Calculated properties

When CdHg2SnTe4 in I-4 is calculated with DFT (r2SCAN), the E_form is -0.20 eV atom⁻¹.
When Mg3Te2Se in #71 is calculated with DD-RSH-CAM+SOC, the calculated energy gap is 1.28 eV.
We ran DFT (r2SCAN) on Ba2CdTeO6 in R-3 (+2.4% biaxial strain in the (0001) plane) and found that its a is 6.068 Å, its lattice parameter c is 14.21 Å, its crystallographic density D_x is 6.715 g/cm^3, its average distance from each atom to its closest neighbor is 2.160 Å, its shortest bond length from Ba to its first coordination sphere is 2.839 Å and its longest Ba bond length in the first coordination shell is 3.241 Å.
We ran SevenNet-l3i5 (machine-learned potential) on AuCd-type MoPt (-2.4% biaxial strain in the (010) plane, other dimensions held) and found that its strain energy is 37.42 meV per atom and its mean in-plane normal stress in the tension-positive convention is -17.45 GPa.
When NaH in #160 is calculated with DFT (r2SCAN) (remark: without LO-TO splitting), the highest optical phonon frequency at Γ is 963 cm^-1. Experiment gives NaH (Fm-3m) a highest zone-centre phonon of 500.3 cm⁻¹ (powder, zone-centre TO phonon).
We ran PBEsol+D3(BJ) on BSeF in Amm2 (on the lattice of BSF) and found that its lowest q = 0 optical phonon frequency ν_opt (minus sign if imaginary) is 91.57 cm^-1.
When Tl2ZnGeS4 in I-42m is calculated with PET-MAD-S 1.6 (machine-learned potential), the V/N is 23.9 Å^3/atom.
When Pt2CoAl3 in #123 is calculated with DFT (r2SCAN) (remark: without LO-TO splitting), the highest optical phonon frequency at Γ is 358 cm^-1.
We ran MVS on B2 CoSi (-0.75% biaxial strain in the (001) plane) and found that its magnetic moment is 0.36 μ_B/atom.
When 3C-AlN (+2% biaxial strain in the (001) plane, other dimensions held) is calculated with DFT-PBEsol, the calculated energy gap is 3.05 eV. Experimentally, unstrained AlN (zinc blende, F-43m) has a band gap of 5.34 eV (indirect).
When SrPtZn in #187 is calculated with vdW-DF-C09, the lowest q = 0 optical phonon frequency ν_opt (minus sign if imaginary) is 95.61 cm^-1.
We ran DFT (r2SCAN) on GaAlBiSb in #9 (+3% shear strain between [001] and [010]) and found that its strain energy is 2.736 meV per atom and its shear stress is 0.953 GPa.
When CoMnO3 in R3 (on the lattice of CoNbO3) is calculated with DFT (r2SCAN) (remark: doubtful: the run may have ended in a false, metastable or unconverged electronic or spin state; without LO-TO splitting), the highest optical phonon frequency at Γ is 518 cm^-1.
When HfZrNiSi3 in Amm2 is calculated with hybrid DFT (HSE06), the V/N is 16.2 Å^3/atom.
We ran DFT-PBEsol on BaPbHf2O6 in #44 and found that its V/N is 14.3 Å^3/atom.
We ran DFT (r2SCAN) on chalcopyrite-type ZnGeP2 (+1.2% biaxial strain in the (001) plane) and found that its a is 5.510 Å, its lattice parameter c is 10.61 Å, its crystallographic density D_x is 4.122 g/cm^3, its average distance from each atom to its closest neighbor is 2.348 Å, its shortest bond length from Zn to its first coordination sphere is 2.374 Å and its longest Zn bond length in the first coordination shell is 2.374 Å. Measurements on ZnGeP2 (I-42d) find a = 5.465, c = 10.709 Å (single crystal, as-grown, stoichiometric melt, X-ray diffraction). Measurements on unstrained ZnGeP2 (chalcopyrite, I-42d) find a density of 4.17 g/cm³.
When MgNiP in #129 is calculated with LAK, the electronic density of states near the Fermi level (within about 0.2 eV) is 0.506 states/eV per atom.
We ran DFT-PBEsol on HfWCS in P-6m2 and found that its electronic density of states near the Fermi level (within about 0.2 eV) is 0.428 states/eV per atom, its G_H is 80.35 GPa, its E_VRH is 213.9 GPa, its C11 is 325.0 GPa, its C12 is 121.5 GPa and its C13 is 167.8 GPa.
We ran DFT-PBEsol on NaAsTe2 in #166 and found that its hole effective mass m_h* harmonically averaged over directions is 0.364 m₀, its G_H is 20.52 GPa, its E_VRH is 51.65 GPa, its C11 is 74.38 GPa and its C12 is 19.73 GPa.
When BaYCa2Pt in #123 is calculated with hybrid DFT (HSE06) (remark: doubtful: it includes the strain energy of another functional's geometry), the E_form is -0.47 eV atom⁻¹.
We ran HSE12s on Ti3NbMoGa3 in P4mm and found that its V/N is 16.0 Å^3/atom.
When Rh4AgLi in Pmmm (+1.2% shear strain between [010] and [001]) is calculated with MACE-MPA-0 (machine-learned potential), the strain energy is 0.466 meV per atom and the shear stress is 0.865 GPa.
We ran DFT (r2SCAN) on foordite (SnNb2O6) (-3% biaxial strain in the (001) plane) and found that its strain energy is 17.59 meV per atom and its mean in-plane normal stress in the tension-positive convention is -7.422 GPa.
When InGa3AlP5 in #160 is calculated with DFT-PBEsol, the electron band mass is 0.12 m₀.